{"formula": "tetragonal thallium indium ditelluride", "xc": "r2SCAN+rVV10", "mean atomic volume [Å³/atom]": 33.0, "experiment": "volume = 32.28 Å³/atom (diffraction)"}
{"formula": "rhombohedral ferric bromide (FeBr3)", "sg": "R-3, #148", "xc": "PBE", "mean atomic volume [Å³/atom]": 32.5}